Calculated properties

1. MoO(PO4) (P4/n): r2SCAN+U+rVV10 (remark: the magnetic order is undecided) net magnetization 0.14 μ_B/atom
2. Ba₂Rb₂O₃ (C2/m): r2SCAN+rVV10 volume per atom 25.2 Å^3/atom
3. ScCsS₂ (I4̄2d): derived from G0W0 with the Bethe-Salpeter equation (from r2SCAN) computed optical bandgap mismatch relative to a target of 4.4 eV 0.31 eV
4. SrLi₂GeTe₄ (I4̄2m): HSE06 computed smallest direct band-gap energy E_g,dir 0.74 eV
5. CuNa₂O₂ (Immm): r²SCAN volume per atom 18.8 Å^3/atom
6. CdRhTi₄ (P4/mmm): r²SCAN net magnetization 0.00 μ_B/atom
7. CdBa₂As₂ (Cmc2₁): HSE06 volume per atom 32.8 Å^3/atom [observed: volume 32.18 Å³/atom (150 K, diffraction)]
8. InMg₂Li (Fm3̄m): HSE06 computed E_g 0.00 eV
9. RbCaBi (P4/nmm): r2SCAN+rVV10 D_calc 4.40 g/cm^3, formation energy with respect to competing phases -92 meV per atom, E_coh 2.75 eV atom⁻¹
10. Hg₂LaKO₄ (C2/m): r²SCAN incompressibility 31 GPa
11. CaBr₄ (R3̄m): HSE06 computed smallest direct band-gap energy E_g,dir 2.80 eV
12. CsCrF3 (I4/mcm): r²SCAN D_calc 4.76 g/cm^3, formation energy with respect to competing phases 65 meV per atom, E_coh 4.24 eV atom⁻¹
13. MnNiS₂ (P3̄m1): HSE06 volume per atom 16.0 Å^3/atom
14. ZnZr2N2Cl4 (R-3m): HSE06 computed smallest direct band-gap energy E_g,dir 3.22 eV
15. fluoroperovskite CaCsF₃: r²SCAN D_calc 4.15 g/cm^3, formation energy with respect to competing phases -11 meV per atom, E_coh 4.81 eV atom⁻¹
16. YTeI (Pmmn): HSE06 computed E_g 2.10 eV